Bi1 Li1 O6 Sc2 (space group No. 146) by HSE06 => effective mass of electrons 0.76 m_e
L12 TiPt3, +0.5% strain applied along the [001] axis by optB88-vdW => calculated energy band gap 0.00 eV
Cd6 Mg2 S5 Se3 (space group No. 156) by HSE06 => calculated minimum direct band gap 1.905 eV
F (space group R-3m), at 6 GPa by HSE06+D3 (remark: doubtful: two programs disagree under rVV10) => effective mass of electrons 1.19 m_e
V5Mn3 (space group P4/mmm) by PET-OMat-S (machine-learned potential) => second-order elastic constant C44 83.91 GPa, Hill-averaged Poisson ratio 0.303, longitudinal wave velocity of the polycrystalline aggregate 6.954 km/s, polycrystalline shear wave velocity 3.698 km/s, θ_D from elastic constants 534.1 K
I4 Sn1 (space group No. 121) by r2SCAN+D3(BJ) => atomic volume 46.3 Å^3/atom; vs experimental value: I4 Sn1 (Pa-3): volume = 46.07 Å³/atom (diffraction)
CoAg6Al (space group P4/mmm), +1.5% biaxial strain in the (001) plane by TM => net spin moment 0.00 μB/atom
S5 V2 (space group No. 59) by HSE06+D3 => strong-absorption onset (α = 10 μm⁻¹) 1.721 eV, reflectivity at 589 nm 31.90 %, index of refraction at 589 nm 2.877, imaginary refractive index (589 nm) 1.367, index of refraction at 193 nm 1.336, imaginary refractive index (193 nm) 1.589
CaCoIn (space group Pnma) by PBEsol => atomic volume 20.1 Å^3/atom
Kr (space group No. 225), at 4 GPa by BEEF-vdW => strong-absorption onset (α = 10 μm⁻¹) 8.567 eV, reflectivity at 589 nm 4.876 %, index of refraction at 589 nm 1.567, imaginary refractive index (589 nm) 0.000, index of refraction at 193 nm 1.718, imaginary refractive index (193 nm) 0.000; vs experimental value: Kr (solid, Fm-3m) at ambient pressure: refractive index = 1.346 (at 546.1 nm, solid at the triple point)
Ag2 Co2 In3 Sb3 (space group No. 156), with the lattice vectors of In3Cu2Co2Sb3 by r2SCAN => second-order elastic constant C33 183.4 GPa, second-order elastic constant C44 50.59 GPa, Hill-averaged Poisson ratio 0.372, longitudinal wave velocity of the polycrystalline aggregate 4.390 km/s, polycrystalline shear wave velocity 1.979 km/s, θ_D from elastic constants 247.7 K
Ca1 Se1 Te1 Zn1 (space group No. 160) by AM05 => formation energy per atom -0.83 eV atom⁻¹
As1 Fe2 I1 (space group No. 160), at 3 GPa by r2SCAN+rVV10 => calculated energy band gap 0.00 eV
α-BeBr2 by LDA => m_h* (harmonic average over directions) 2.593 m_e
Cu2 Ga2 Y1 (space group No. 129) by OFR2 => calculated energy band gap 0.00 eV
Al8PAs5Sb2 (space group R3m) by HSE06 => formation energy per atom -0.52 eV atom⁻¹
Ag2 Ca1 S2 (space group No. 164), at 20 GPa by r2SCAN+rVV10 => calculated minimum direct band gap 1.523 eV
B3 Ba1 Ca3 Li1 N6 (space group No. 166) by PBEsol => formation energy per atom -1.21 eV atom⁻¹
spinel MgV2O4 by mBEEF (remark: not the ground state; doubtful: it includes the strain energy of another functional's geometry) => formation energy per atom -2.79 eV atom⁻¹
B1 Mn2 (space group No. 140), +3% strain applied along the [100] axis by r2SCAN => lattice parameter c 4.036 Å, D_calc 7.715 g/cc, average nearest-neighbour interatomic distance 2.105 Å, shortest B nearest-neighbour distance 2.018 Å, longest B bond length in the first coordination shell 2.177 Å, mean transverse normal strain -0.876 %; vs experimental value: unstrained B1 Mn2 (CuAl2 type (C16), I4/mcm): a = 5.15, c = 4.21 Å; unstrained B1 Mn2 (tetragonal, I4/mcm): density = 7.2 g/cm³ (298 K)
H6 Pd1 Rb2 (space group No. 225), (001) biaxial strain, ε_∥ = +1%, ε_⊥ = 0 by HSE06 => average nearest-neighbour interatomic distance 1.952 Å, shortest Pd nearest-neighbour distance 1.625 Å, longest Pd bond length in the first coordination shell 1.625 Å
Cd1 K1 O2 Rb1 (space group No. 107), (001)-plane biaxial strain: -3% by HSE06 => a-axis length 3.926 Å, lattice parameter c 14.68 Å, D_calc 3.950 g/cc, average nearest-neighbour interatomic distance 2.307 Å, shortest O nearest-neighbour distance 1.967 Å, longest O bond length in the first coordination shell 1.971 Å
GdCoPbSi2 (space group Aem2), at 7.5 GPa by BEEF-vdW => net spin moment 1.37 μB/atom
Pb1 Ta2 (space group No. 139) by r2SCAN => DOS within ~0.2 eV of E_F 0.363 states/eV per atom, mean carrier speed at the Fermi energy 5.571 10⁵ m/s, Voigt–Reuss–Hill shear modulus 79.83 GPa, E_Hill 205.0 GPa, second-order elastic constant C11 244.4 GPa, second-order elastic constant C12 136.5 GPa
Ga1 N6 Sc5 (space group No. 12), (001)-plane biaxial strain: +3% by PET-MAD-S 1.6 (machine-learned potential) => strain energy 27.44 meV atom⁻¹, mean biaxial stress (tension positive) 12.66 GPa
F2 O1 (space group No. 136) by r2SCAN+D3(BJ) => average nearest-neighbour interatomic distance 1.740 Å, lattice parameter c 2.477 Å, min. NN distance for O 1.740 Å
Al2 Co1 Cu1 (space group No. 139), -2% strain applied along the [110] axis by r2SCAN => a-axis length 4.013 Å, lattice parameter c 11.89 Å, D_calc 6.123 g/cc, average nearest-neighbour interatomic distance 2.461 Å, shortest Al nearest-neighbour distance 2.453 Å, longest Al bond length in the first coordination shell 2.973 Å
S3 Sc5 Se1 Si1 (space group No. 8), (010)-plane biaxial strain: -2.4% by PBEsol => DOS within ~0.2 eV of E_F 0.397 states/eV per atom, strain energy 17.84 meV atom⁻¹, mean biaxial stress (tension positive) -7.091 GPa
Al1 Ga1 Mg1 S1 Se2 Te1 (space group No. 1) by r2SCAN0 => calculated energy band gap 3.84 eV
Cl6 Rh1 Sr1 (space group No. 166) by PBEsol => second-order elastic constant C44 16.49 GPa, highest spin magnetic moment among all atomic sites 0.526 μB
Fe1 Hf1 Pd6 (space group No. 123) by HSE03 (remark: not the ground state) => calculated energy band gap 0.00 eV
MnCoIn (space group I4mm) by HSE06 => net spin moment 1.78 μB/atom